compound & symmetry & theory & remark & formation energy per atom [eV/atom] & expt. \\
\hline
wurtzite AlN & P63mc & PBE+D3(BJ) & doubtful: it includes the strain energy of another functional's geometry & -1.43 & formation enthalpy = -318 kJ/mol (298 K, Kubaschewski thermochemical tables) \\
Pb3S2Se & #164 & PET-OMat-S (machine-learned potential) & - & -0.55 & - \\
MoReS4 & C2/m & PET-MAD-S 1.6 (machine-learned potential) & doubtful: it includes the strain energy of another functional's geometry & -0.70 & - \\
Na3LiGe8N12 & #8 & PET-OMat-S (machine-learned potential) & - & -0.29 & - \\